Task: estimate the r²SCAN result for Rb₂SrOsO₆ in No. 225 (remark: doubtful).
Answer: directionally averaged hole effective mass (harmonic mean) 2.974 mₑ

Q: What does PET-MAD-S 1.6 (machine-learned potential) give for V₆SiAs in No. 200?
A: The lowest zone-centre optic mode frequency (negative when imaginary) is 151.6 1/cm.

Q: What does LDA give for WPtCu in No. 129?
A: The electronic density of states near the Fermi level (within about 0.2 eV) is 0.470 states/eV per atom.

Task: estimate the r²SCAN result for rock salt InAs in No. 225.
Answer: volume per atom 22.9 Å3/atom
Measurements on InAs (F-43m) find a volume of 27.79 Å³/atom (diffraction).